| crystal | symmetry | system | theory | remark | result | observed |
|---|---|---|---|---|---|---|
| NbV2Si6 | C222 | - | LDA | - | average DOS within approximately ±0.2 eV of the Fermi level 0.519 states/eV per atom | - |
| ZnS | P3121 | - | BLYP | - | atomic volume 18 Å³/atom | ZnS (10-layer polytype, P63mc): volume = 19.76 Å³/atom (diffraction) |
| InSbTe3 | Immm | at 2 GPa | PBE | - | atomic volume 31 Å³/atom | - |
| AlLiO2 | R3m | - | optB88-vdW | - | atomic volume 9 Å³/atom | AlLiO2 (P41212): volume = 10.52 Å³/atom (diffraction) |
| Mo2SSe2Te5W2 | Cm | -2.4% biaxial strain in the (100) plane | r2SCAN+rVV10 | - | atomic volume 23 Å³/atom | - |
| MoN6Nb2Ta2W | P-6 | - | revPBE | - | average DOS within approximately ±0.4 eV of the Fermi level 0.411 states/eV per atom | - |
| LaFeO3 | R-3c | - | WC | - | net magnetic moment μ 0.6 μB per atom | LaFeO3 (orthorhombic perovskite, Pnma): saturation moment per atom = 0.0088 μB (single crystal, in a saturating field, weak ferromagnetic moment of canted antiferromagnet, bulk) |
| orthorhombic perovskite BaO3Ti | - | - | GW (G₀W₀@PBE) | - | theoretical minimum direct band gap 4.587 eV | BaO3Ti (P4mm): smallest direct gap = 3.05 eV (298 K, optical absorption) |
| W6ZnSiTe6 | P-6 | on the lattice of W6ZnSiSe6 | PBE | - | average DOS within approximately ±0.4 eV of the Fermi level 0.377 states/eV per atom | - |
| NaAg2 | Fd-3m | - | PBEsol | - | average DOS within approximately ±0.2 eV of the Fermi level 0.277 states/eV per atom; GH 28.12 GPa; modulus of elasticity (Hill average) 72.65 GPa; single-crystal elastic constant C11 85.84 GPa; single-crystal elastic constant C12 44.36 GPa; single-crystal elastic constant C44 34.47 GPa | - |
| IrNiRuTi | P4mm | - | PET-OMat-S (machine-learned potential) | - | lowest optical-branch frequency at the BZ center (negative for an imaginary mode) 125.4 cm^-1 | - |
| MgGeN2 | P3m1 | - | LDA | - | bulk modulus 144 GPa | - |
| BaCaCr4O8 | Cmc21 | - | r2SCAN | - | largest atomic spin magnetic moment 2.820 μ_B | - |
| Br4InNa | P3m1 | -1.5% uniaxial strain along [11-20] | optB88-vdW | - | lowest optical-branch frequency at the BZ center (negative for an imaginary mode) 28.30 cm^-1 | - |
| Be2V2GeO7 | P-421m | - | PBE+U | - | ΔEf -2.5 eV atom⁻¹ | - |
| Cs2NbO6Ta | Pmm2 | - | PBEsol | doubtful: it includes the strain energy of another functional's geometry | ΔEf -2.6 eV atom⁻¹ | - |